ZrNi5 (space group P6/mmm, no. 191); DFT-r2SCAN; volume: 12.5 Å³ per atom
LiScMg2 (space group Fm-3m, no. 225); DFT-r2SCAN; volume: 22.1 Å³ per atom
Ba2P2S6 (space group P21/c, no. 14); HSEsol; volume: 25.3 Å³ per atom; vs lab value: volume 25.44 Å³/atom (diffraction)
Cs2Ag2CrS4 (space group P42/mcm, no. 132); r²SCAN+rVV10; volume: 26.9 Å³ per atom
RhBi2 (space group Pa-3, no. 205); DFT-r2SCAN; volume: 24.7 Å³ per atom; vs lab value: RhBi2 (P21/c): volume 24.14 Å³/atom (diffraction)
ThSeS (space group P21/m, no. 11); r²SCAN+rVV10; volume: 23.6 Å³ per atom
Rb2MnTe2 (space group Ibam, no. 72); DFT-PBE; volume: 40.2 Å³ per atom; vs lab value: volume 39.08 Å³/atom (diffraction)
KPtSb (space group P-6m2, no. 187); DFT-r2SCAN; volume: 30.2 Å³ per atom
LuPtSi2 (space group Immm, no. 71); DFT-PBE; volume: 17.6 Å³ per atom
Eu2HfO4 (space group I4/mmm); r²SCAN+rVV10; volume: 14.8 Å³ per atom
elpasolite K2LiAlF6; PBE0; volume: 12.2 Å³ per atom; vs lab value: volume 12.06 Å³/atom (diffraction)
Rb3Al2(PO4)3 (space group Cmc21); DFT-r2SCAN; volume: 16.3 Å³ per atom
K3OI (space group Pm-3m, no. 221); r²SCAN+rVV10; volume: 28.9 Å³ per atom; vs lab value: volume 29.49 Å³/atom (diffraction)
LiTi4O5 (space group I4/m, no. 87); DFT-r2SCAN; volume: 9.2 Å³ per atom
CsGaSn2S6 (space group P1, no. 1); r²SCAN+rVV10; volume: 27.1 Å³ per atom
PtTiF6 (space group R-3, no. 148); DFT-r2SCAN; volume: 13.7 Å³ per atom
SrCeGa4 (space group P6/mmm, no. 191); DFT-r2SCAN; volume: 24.2 Å³ per atom
CsNiH2 (space group Cmcm, no. 63); DFT-r2SCAN; volume: 19.3 Å³ per atom
YScO3 (space group C2/m, no. 12); DFT-r2SCAN; volume: 14.7 Å³ per atom
MgCO3 (space group Pmmn, no. 59); DFT-PBE; volume: 10.1 Å³ per atom; vs lab value: MgCO3 (R-3c): volume 9.32 Å³/atom (diffraction)
ZnCrF6 (space group R-3, no. 148); DFT-r2SCAN; volume: 11.9 Å³ per atom
CsIrS2 (space group R-3m, no. 166); r²SCAN+rVV10; volume: 22.0 Å³ per atom
Cs2MgBr4 (space group Pnma, no. 62); HSEsol; volume: 39.3 Å³ per atom
K2LiCoCl6 (space group C2/m); r²SCAN+rVV10; volume: 22.6 Å³ per atom